Computed values

Crystal & Space group & Method & Remark & Result & lab value \\
\hline
SrCaNBr & P63mc & DFT-r2SCAN & - & E$_f$ -1.6 eV per atom & - \\
rhombohedral Pt$_4$Pd & R$\bar{3}$m, No. 166 & DFT-r2SCAN & - & lowest optical phonon frequency at Γ (imaginary shown as negative) 37.42 cm⁻¹ & - \\
cubic ScZrSi$_4$ & F$\bar{4}$3m, No. 216 & MACE-MPA-0 (machine-learned potential) & - & atomic volume 16 Å³/atom & - \\
hexagonal ZnAlB$_4$ & P6/mmm, No. 191 & DFT-HSE06 & doubtful: it includes the strain energy of another functional's geometry & E$_f$ 0.1 eV per atom & - \\
orthorhombic copper germanate & - & MGGAC & not the ground state & theoretical VBM–CBM gap 1.5 eV & optical gap = 3.5 eV (roughly, at an unstated temperature, from the absorption edge) \\
monoclinic CuCdScS$_3$ & Cm, No. 8 & DFT-HSE06 & - & lowest optical phonon frequency at Γ (imaginary shown as negative) 59.22 cm⁻¹ & - \\
ThCr2Si2-type BaRu$_2$As$_2$ & - & DFT-PBEsol & - & elastic stiffness c33 89.38 GPa; elastic stiffness c44 37.02 GPa; ν$_H$ 0.277; polycrystalline P-wave velocity 4.331 km s⁻¹; transverse acoustic velocity v$_T$ in polycrystalline form 2.404 km s⁻¹; Debye characteristic temperature from elastic data 290.3 K & Debye temperature = 271 K (ThCr2Si2-type tetragonal, ceramic, calorimetric, low-temperature heat capacity) \\
orthorhombic Au$_2$SnTe$_3$ & Cmc2$_1$, No. 36 & HSE06+D3(BJ) & doubtful: the cells may differ in a second way, such as a distortion that only some of them made, so their differences needn't come from the stated change & E$_f$ 0.0 eV per atom & - \\